First-principles data

1. chromium zirconium niobium oxide CrZrNbO6 (space group P4_2nm): r2SCAN+U V/N 12 Å3/atom
2. HgSbAs (space group P3m1): r2SCAN+rVV10 V/N 26 Å3/atom
3. Ca-Pd compound Ca5Pd3 (space group I4/mcm): r²SCAN V/N 26 Å3/atom
4. calcium bismuth fluoride CaBiF5 (space group P2_1/c): r²SCAN V/N 15 Å3/atom
5. lanthanum yttrium cobalt silicide LaYCo2Si4 (space group Pm): r²SCAN V/N 17 Å3/atom
6. Rh-Zn-Al compound Rh6ZnAl5 (space group Cmmm): r²SCAN V/N 13 Å3/atom
7. manganese aluminum iodide MnAl2I8 (space group C2/m): r2SCAN+U+rVV10 V/N 39 Å3/atom
8. cobalt indium chromium sulfide CoInCrS3 (space group P2_1/m): r²SCAN V/N 20 Å3/atom
9. Cs2CuCdCl6 (space group I4/mmm): r2SCAN+U+rVV10 V/N 27 Å3/atom
10. Au3Sn2Te2 (space group C2/m): r2SCAN+rVV10 V/N 25 Å3/atom
11. CaYAu4 (space group Amm2): r²SCAN V/N 21 Å3/atom
12. sodium manganese neptunium nitride Na3MnNp2N6 (space group C2/m): r²SCAN V/N 13 Å3/atom
13. Zr-Au-In compound ZrAuIn2 (space group P4/mmm): r²SCAN V/N 21 Å3/atom
14. Ga5As3Te3 (space group Pmm2): r2SCAN+rVV10 V/N 26 Å3/atom
15. La6Te3SeS2 (space group C2/m): r2SCAN+rVV10 V/N 30 Å3/atom
16. thallium silver vanadium oxide TlAgV2O6 (space group C2/c): r²SCAN V/N 16 Å3/atom [expt.: volume = 15.63 Å³/atom (diffraction)]
17. La-Pt-Al compound LaPtAl5 (space group P4/mmm): r²SCAN V/N 19 Å3/atom
18. C5H4Br13Cu5N (space group P-1): r2SCAN+rVV10 V/N 21 Å3/atom [expt.: volume = 21.34 Å³/atom (295 K, diffraction)]
19. yttrium americium oxide YAmO4 (space group R-3m): r²SCAN V/N 13 Å3/atom
20. ThRb2Br2Cl4 (space group I4/mmm): r2SCAN+rVV10 V/N 33 Å3/atom
21. Ti-Rh-Zn compound Ti2Rh2Zn (space group Immm): r²SCAN V/N 15 Å3/atom
22. SbNS2Cl6 (space group Immm): r2SCAN+rVV10 V/N 25 Å3/atom [expt.: volume = 26.22 Å³/atom (diffraction)]
23. Rh-Pd-Sn compound Rh2PdSn (space group Fm-3m): r²SCAN V/N 15 Å3/atom
24. CsYMgSe3 (space group P21/m): r2SCAN+rVV10 V/N 32 Å3/atom